1. ordered Al0.25In0.25Ga0.5Sb0.75As0.25 (Cm, no. 8): LMBJ theoretical band gap 0.8 eV
2. PbZnSe2 (I-42d): M06 theoretical band gap 2.0 eV
3. ordered In0.25Ga0.75Te0.5Se0.5 (R3m, no. 160), +1% biaxial (0001) strain at constant perpendicular cell length: r²SCAN+D4 theoretical band gap 0.5 eV
4. SnGeSi (P-3m1), +3% biaxial strain in the (0001) plane: rSCAN theoretical band gap 0.0 eV
5. CuNiMg2 (P4/mmm, no. 123): DFT-PBEsol theoretical band gap 0.0 eV
6. AgPd2As (Fm-3m, no. 225), fixed Pd2AgSb cell: DFT-PBEsol theoretical band gap 0.0 eV
7. InAl2S3 (C2/m): r²SCAN+D4 theoretical band gap 1.9 eV
8. spinel In2CdO4: mBEEF theoretical band gap 1.6 eV
9. FeSi-type RuGe, uniaxial strain ε = -1% along [001]: DFT-PBEsol (remark: doubtful: the gap is so narrow that the bands may be crossed or inverted) theoretical band gap 0.1 eV; vs measured: unstrained RuGe (B20 cubic, P213): band gap = 0.15 eV (ceramic, electrical resistivity)
10. CuZr3Hf2 (P4/mmm, no. 123): DFT-r2SCAN theoretical band gap 0.0 eV
11. PbRbBr3 (Pnma, no. 62): DFT-HSE06 theoretical band gap 3.6 eV
12. Ca4AsSeSCl (I-4m2, no. 119), uniaxial strain ε = -0.5% along [100]: DFT-PBEsol theoretical band gap 1.2 eV
13. ordered YSc0.5In0.5N2 (Pmmm, no. 47): DD-r²SCANH theoretical band gap 1.8 eV
14. ordered Sn0.5Si0.5O2 (Cmmm, no. 65): QSGW theoretical band gap 5.6 eV
15. Pd2BaP2 (I4/mmm, no. 139): DFT-PBEsol theoretical band gap 0.0 eV
16. ordered RhAsSe0.25S0.75 (Cm, no. 8): DFT (LDA) theoretical band gap 0.0 eV
17. GaNi4Hf (Cmmm, no. 65): PBEsol+DMFT theoretical band gap 0.0 eV
18. Ba2Bi (I4/mmm): DFT-HSE06 theoretical band gap 0.0 eV
19. rock salt BaO (Fm-3m, no. 225): TASK theoretical band gap 3.3 eV; vs measured: band gap = 3.98 eV (NaCl structure, 2 K, direct, at X)
20. B2NP (Pmc2_1, no. 26), under biaxial strain of -3.6% in the (100) plane: DFT-HSE06 theoretical band gap 1.5 eV
21. Al5RhIr4 (P4/m, no. 83): DFT-HSE06 theoretical band gap 0.0 eV
22. Pb2SnSTe2 (P-3m1): DFT-PBEsol (remark: doubtful: the gap is so narrow that the bands may be crossed or inverted) theoretical band gap 0.1 eV
23. AgLiPd2Zr2 (Amm2, no. 38): DFT-HSE06 theoretical band gap 0.0 eV
24. Na2H2I3Br (Fmm2): DFT-HSE06 theoretical band gap 4.0 eV